Calculated properties

GdPd in Cmcm by PET-OMat (a learned potential that was trained on PBE), at its own relaxed structure and not DFT's -> V/N 23.4 Å3/atom [experiment: volume = 22.41 Å³/atom (diffraction)]
hcp Lu by revPBE+D3 -> m_spin(Lu) 0.00 μ_B
SnGeS3 in #14 by B3LYP (remark: it relaxed far from the starting structure) -> theoretical band gap 3.27 eV [experiment: band gap = 2.23 eV]
hcp Ho in #194 by vdW-DF-cx -> bulk modulus B 44 GPa [experiment: bulk modulus = 40.2 GPa (CRC handbook value)]
hexagonal TaB2 by DFT (PBE) -> G_iso 196 GPa, orientation-averaged Young's modulus 484 GPa, aggregate Poisson's ratio 0.235, second-order elastic constant C11 596 GPa, second-order elastic constant C12 142 GPa, second-order elastic constant C13 208 GPa [experiment: shear modulus = 228 GPa (powder), Young's modulus = 551 GPa]
Ba2YGaTe5 in #36 by HSEsol -> theoretical direct band gap 1.03 eV [experiment: band gap = 1.08 eV (powder, diffuse reflectance)]
ZnSe by HSEsol -> highest phonon frequency as q → 0 including the nonanalytic term 256 1/cm, ν_LO(Γ) 256 1/cm [experiment: zone-centre LO phonon = 253 cm⁻¹ (cubic, 298 K, Raman scattering)]
CuSiO3·H2O dioptase by HSE06 hybrid DFT -> m_spin(Cu) 0.78 μ_B
Ba2V2Te2O11 in #11 by DFT (PBEsol) -> heat of formation -2.22 eV atom⁻¹
α-Sn in Fd-3m by r²SCAN+rVV10 -> V/N 34.9 Å3/atom [experiment: volume = 34.19 Å³/atom (diffraction)]
γ-TiAl in #123 by vdW-DF-cx -> lattice constant a 2.801 Å, length of lattice vector c 4.054 Å [experiment: TiAl (tetragonal P4/mmm): a = 2.831, c = 4.067 Å (phase in multiphase Ta-doped Ti-Al alloy, XRD Rietveld refinement)]
Nd2Te3 in #62 by B3LYP -> lattice constant a 12.466 Å, lattice parameter b 4.491 Å, length of lattice vector c 12.383 Å [experiment: a = 12.186, b = 4.387, c = 11.869 Å (153 K, diffraction, on the paper's own axes)]
1T-TiSe2 in #164 by SCAN -> V/N 22.8 Å3/atom [experiment: volume = 21.60 Å³/atom (diffraction)]
CsH2PO4 in P21/m by DFT-LDA -> lattice constant a 4.823 Å, lattice parameter b 6.064 Å, length of lattice vector c 7.887 Å, lattice angle β 110.99 ° [experiment: a = 7.899, b = 6.325, c = 4.89 Å (200 K, experimental value quoted from Frazer et al., on the paper's own axes)]
rocksalt ZrC in #225 by DFT-LDA -> bulk modulus B 248 GPa [experiment: bulk modulus = 220 GPa (single crystal, 298 K)]
skutterudite IrAs3 by r²SCAN+rVV10 -> bulk modulus B 148 GPa [experiment: bulk modulus = 150 GPa (skutterudite)]